formula  symmetry  theory  result  measured
orthorhombic NaB4CN3  Cmcm  r²SCAN  calculated minimum direct band gap 2.50 eV  -
orthorhombic Hf-Zr-Fe compound Hf9Zr4Fe23  Amm2  r²SCAN  formation energy per atom -0.2 eV/atom  -
monoclinic dimercury oxide  C2/c  r2SCAN+rVV10  formation energy per atom -0.3 eV/atom  -
Rb2CrCl4F2  I4/mmm  r2SCAN+rVV10  mass per unit volume 3.09 g/cm^3; energy relative to competing phases 46 meV per atom; E_coh 3.57 eV/atom  -
CrTiO4  Cmmm  r²SCAN  mass per unit volume 4.54 g/cm^3; energy relative to competing phases 53 meV per atom; E_coh 5.96 eV/atom; D(EF) 0.13 per eV per atom  -
orthorhombic zirconium vanadium antimonide Zr4VSb3  Cmcm  GGA-PBE  cell volume per atom 22 Å³/atom  -
tetragonal Er-Rh-Zn compound Er5Rh2Zn2  I4/mmm  r²SCAN  formation energy per atom -0.6 eV/atom  -
trigonal HfMoO7Te  P3  r2SCAN+rVV10  cell volume per atom 18 Å³/atom  -
orthorhombic lutetium iron oxide Lu3FeO6  Amm2  r²SCAN  cell volume per atom 12 Å³/atom  -
monoclinic lanthanum lutetium sulfide LaLu3S6  P21/m  r²SCAN  cell volume per atom 23 Å³/atom  -
monoclinic potassium tetrafluoromanganate(III)  C2/c  r²SCAN  cell volume per atom 14 Å³/atom  KMnF4 (P21/c): volume = 14.23 Å³/atom (diffraction)
monoclinic magnesium vanadium fluoride MgV2F6  P2  GGA-PBE  maximum atomic magnetic moment μ_max 2.26 μ_B; net magnetization 0.32 T; FM stabilisation energy against the most favourable competing order -72 meV per magnetic atom  -